{"compound": "VInO4-V", "system": "+1.5% biaxial strain in the (100) plane, other dimensions held", "method": "hybrid DFT (HSE06)", "theoretical minimum direct energy gap [eV]": 2.952}
{"compound": "SnSi2Ge3", "space_group": "Cm", "system": "+2% biaxial strain in the (001) plane, other dimensions held", "method": "DFT (PBEsol)", "remark": "doubtful: the gap is so narrow that the bands may be crossed or inverted", "theoretical minimum direct energy gap [eV]": 0.246}
{"compound": "Bi2OS2", "space_group": "P4/nmm, No. 129", "system": "+3% biaxial strain in the (110) plane, other dimensions held", "method": "HSE06+D3", "theoretical minimum direct energy gap [eV]": 1.270, "ΔE vs. the undeformed cell [meV per atom]": 17.48, "mean in-plane stress (negative in compression) [GPa]": 4.009, "expt.": "unstrained Bi2OS2 (tetragonal layered, CeOBiS2 type, P4/nmm): band gap 0.99 eV (powder, diffuse reflectance)"}
{"compound": "Lu2Te3", "space_group": "P2_1/m, No. 11", "method": "mTASK", "theoretical minimum direct energy gap [eV]": 1.871}
{"compound": "Tl2NaInF6", "space_group": "I4/m", "method": "revPBE0", "theoretical minimum direct energy gap [eV]": 6.412}
{"compound": "Cd4MgHgSe5Te", "space_group": "Cm", "method": "DFT (PBEsol)", "theoretical minimum direct energy gap [eV]": 0.373}
{"compound": "BaAg2SnS4", "space_group": "I222", "system": "-1.2% uniaxial strain along [010]", "method": "B1WC", "theoretical minimum direct energy gap [eV]": 2.155}
{"compound": "Sn2Ge4SeTe5", "space_group": "P3m1", "method": "HISS", "theoretical minimum direct energy gap [eV]": 1.032}
{"compound": "B-Ta2O5", "system": "-1% biaxial strain in the (001) plane", "method": "hybrid DFT (HSE06)", "theoretical minimum direct energy gap [eV]": 5.040, "expt.": "unstrained Ta2O5 (Amm2): band gap 4.0 eV (powder, diffuse reflectance)"}
{"compound": "TiSn4S4Se6", "space_group": "P3m1, No. 156", "system": "+0.75% biaxial strain in the (0001) plane", "method": "HSE06+D3(BJ)", "theoretical minimum direct energy gap [eV]": 1.068, "ΔE vs. the undeformed cell [meV per atom]": 1.230, "mean in-plane stress (negative in compression) [GPa]": 1.128}
{"compound": "K2Te", "space_group": "Fm-3m", "system": "+4.5% uniaxial strain along [001], other dimensions held", "method": "SCAN", "theoretical minimum direct energy gap [eV]": 2.500}
{"compound": "Al2InLi3Te6", "space_group": "I-4, No. 82", "method": "DFT (PBEsol)", "theoretical minimum direct energy gap [eV]": 1.921}
{"compound": "CO2", "space_group": "R-3m, No. 166", "system": "at 1.5 GPa", "method": "GW (G0W0 from r²SCAN)", "theoretical minimum direct energy gap [eV]": 11.84}
{"compound": "Ga2AlPAs2", "space_group": "I-4m2, No. 119", "system": "+3% uniaxial strain along [100], other dimensions held", "method": "hybrid DFT (HSE06)", "theoretical minimum direct energy gap [eV]": 1.879}
{"compound": "AlB4P4Sb", "space_group": "I-4", "method": "hybrid DFT (HSE06)", "theoretical minimum direct energy gap [eV]": 2.410}
{"compound": "AlGa2P2As", "space_group": "Imm2, No. 44", "method": "hybrid DFT (HSE06)", "theoretical minimum direct energy gap [eV]": 2.508}